Computed values

When SnGeO4 (Cmmm) is calculated with DFT (LDA), the calculated band gap is 0.50 eV.
We ran DFT (r2SCAN) on the (110) face of thortveitite-type indium germanate (5.2 Å film) and found that its calculated band gap is 2.35 eV. Experiment gives bulk In2Ge2O7 (C2/m) a band gap of 4.43 eV.
When the (010) face of GaAl2As3 (Imm2) (12.1 Å film) is calculated with HSE06@PBE, the calculated band gap is 1.62 eV.
We ran r2SCAN+rVV10 on ZnCdIn4O8 (F-43m) and found that its calculated band gap is 1.46 eV.
When the (11-20) face of Mg2CdZnS4 (R-3m) (5.5 Å film) is calculated with LAK, the calculated band gap is 0.45 eV.
We ran DFT (r2SCAN) on a (110) film of HfCd (about 9 Å thick ({100} on the underlying cubic axes)) and found that its calculated band gap is 0.00 eV.
We ran DFT-PBEsol on InGa2Al3As6 (Cm) and found that its calculated band gap is 0.77 eV.
When titania (TiO2) (P3121) is calculated with DFT (r2SCAN), the calculated band gap is 3.90 eV. Measurements on TiO2 (phase not stated) find a band gap of 3.2 eV (pure).
We ran HSE06@PBE on KRbY2Cd2As4 (Cm) and found that its calculated band gap is 1.38 eV.
When the (110) face of WGeSi (I4mm) (11.5 Å film) is calculated with DFT-PBEsol, the calculated band gap is 0.00 eV.
We ran RPBE on the (100) surface of Mo2CoS4 (C2/m) (16.9 Å film) and found that its calculated band gap is 0.00 eV.
We ran PW91 on the (010) face of Ba2InBi (Amm2) (10.6 Å film) and found that its calculated band gap is 0.00 eV.
We ran HSE06@PBE on the (110) surface of AlSb (F-43m) (4.4 Å film) and found that its calculated band gap is 2.03 eV. Experiment gives bulk AlSb (F-43m) a band gap of 1.63 eV (300 K).
When A-type yttria (P-3m1) is calculated with DFT (r2SCAN), the calculated band gap is 4.69 eV. Experimentally, Y2O3 (Ia-3) has an optical gap of 5.61 eV (polycrystal, Tauc analysis of the UV absorption edge).
We ran PBE0@PBE on the (010) face of demicheleite-(I) (bismuth sulfide iodide) (8.4 Å film) and found that its calculated band gap is 3.73 eV. Experimentally, bulk BiSI (Pnma) has an optical gap of 1.58 eV (light polarised E perpendicular to c).
We ran DFT-PBE on a thin (110)-oriented layer of Ni2HgSi (about 8 Å thick (on the ordered crystal's own axes), with Zn for the outermost Hg) and found that its calculated band gap is 0.00 eV.